DFT results

1. monoclinic Pt2Ta2SiGe [Pm, #6]: r²SCAN+rVV10 cell volume per atom 15.7 A^3/atom
2. monoclinic Pb2H2Cl4 [P2_1/c, #14]: DFT-HSE06 electron effective mass 0.71 m₀
3. hexagonal SnPdU [P6_3/mmc, #194]: DFT-r2SCAN density of states within about 0.2 eV of the Fermi energy 0.665 states/eV per atom, spin polarization near the Fermi level 39.01 %, max. atomic spin moment m_s 2.806 μ_B; vs measured: SnPdU (antiferromagnetic phase, P63mc): ordered moment = 2 μB (for U)
4. orthorhombic Al2NiCuCo4 [Cmmm, #65]: rMS-RPBEl density of states within about 0.2 eV of the Fermi energy 0.475 states/eV per atom, spin polarization near the Fermi level -37.98 %, max. atomic spin moment m_s 1.396 μ_B
5. C4H10Br2CuN10 [P-1], at 8 GPa: rVV10 (remark: doubtful) direction-averaged hole mass m_h (harmonic mean) 2.510 m₀
6. FeCoB2 [Pmc21]: DFT-PBEsol spin polarization near the Fermi level -63.76 %, max. atomic spin moment m_s 0.999 μ_B
7. monoclinic CoCaGe [C2/m, #12], under an applied pressure of 6 GPa: DFT-r2SCAN density 5.268 g/cm^3, mean NN distance 2.381 Å, min. NN distance for Co 2.266 Å
8. monoclinic GaAuNa2F6 [C2/m, #12]: GLLB-SC (remark: doubtful) direction-averaged hole mass m_h (harmonic mean) 6.666 m₀
9. rhombohedral KClF6 [R-3m, #166], -0.8% (11-20) biaxial strain: DFT-PBEsol strain energy 0.448 meV/atom, average in-plane stress (tensile positive) -0.264 GPa
10. monoclinic Al2PtMo4Nb [Pm, #6]: r²SCAN+SOC enthalpy of formation -0.26 eV per atom
11. monoclinic C12H30I4N2 [C2/m, #12], under an applied pressure of 1.5 GPa: DFT-r2SCAN computed energy band gap 2.20 eV
12. NiAs-type magnesium telluride [P6_3/mmc, #194], uniaxially strained by +2% along [11-20], zero transverse strain: DFT-r2SCAN direction-averaged hole mass m_h (harmonic mean) 0.340 m₀, strain energy 2.659 meV/atom, σ (uniaxial, tension positive) 1.593 GPa
13. orthorhombic W2VSi6 [Immm, #71], uniaxial strain ε = +1.6% along [100]: MACE-MPA-0 (machine-learned potential) cell volume per atom 13.4 A^3/atom
14. rhombohedral PtZnLa2O6 [R-3, #148]: DFT-HSE06 (remark: doubtful: it includes the strain energy of another functional's geometry) E − E(P21/c) 19.53 meV/atom
15. epsilon-tantalum nitride [P-62m, #189], strained +2.4% in shear between [1-100] and [11-20]: DFT-r2SCAN density of states within about 0.2 eV of the Fermi energy 0.088 states/eV per atom, strain energy 3.485 meV/atom, σ_shear 4.074 GPa
16. trigonal Mg5CdTe6 [P3m1, #156]: DFT-r2SCAN shear modulus (VRH average) 13.86 GPa, VRH Young's modulus 37.12 GPa, elastic constant C11 60.83 GPa, elastic constant C12 29.26 GPa, elastic constant C13 25.32 GPa
17. Ag2ZnSiSe2Te2 [C2], +1% uniaxial strain along [100]: DFT-HSE06 computed smallest valence-to-conduction band gap at the same k-point 1.211 eV
18. tetragonal Ga2CuMn [P4/mmm, #123]: DFT-PBEsol magnetocrystalline anisotropy energy density (positive for an easy axis) 0.988 MJ/m³, local orbital moment on the most magnetic species 0.017 μ_B, Poisson's ratio (Voigt–Reuss–Hill average) 0.331, polycrystalline P-wave velocity 4.954 km/s, v_t (polycrystal) 2.492 km/s, Debye characteristic temperature from elastic data 354.6 K
19. NiMo5 [Cmmm]: DFT-PBEsol density of states within about 0.2 eV of the Fermi energy 1.256 states/eV per atom, shear modulus (VRH average) 70.13 GPa, VRH Young's modulus 193.0 GPa, Poisson's ratio (Voigt–Reuss–Hill average) 0.376, polycrystalline P-wave velocity 5.895 km/s, v_t (polycrystal) 2.628 km/s
20. tetragonal Al4Pd3CoSr2 [P-4m2, #115]: DFT-PBEsol total magnetic moment per atom 0.00 μB/atom
21. trigonal Cd3BeMg2Te6 [P3m1, #156], -1% (0001) biaxial strain: DFT-HSE06 computed smallest valence-to-conduction band gap at the same k-point 1.954 eV, direction-averaged hole mass m_h (harmonic mean) 0.346 m₀, strain energy 1.612 meV/atom, average in-plane stress (tensile positive) -0.726 GPa
22. FePd3Ni4 [I4/mmm]: DFT-HSE06 density of states within about 0.2 eV of the Fermi energy 0.292 states/eV per atom, spin polarization near the Fermi level -14.50 %, max. atomic spin moment m_s 3.575 μ_B
23. thiourea (CH4N2S) phase VI [Pnma], at 3 GPa: rVV10 cell volume per atom 9.1 A^3/atom
24. TiRu3 [I4/mmm], on the lattice of TiAl3: DFT-r2SCAN mean NN distance 2.704 Å, average of the 12 shortest interatomic distances from the Ru site 2.815 Å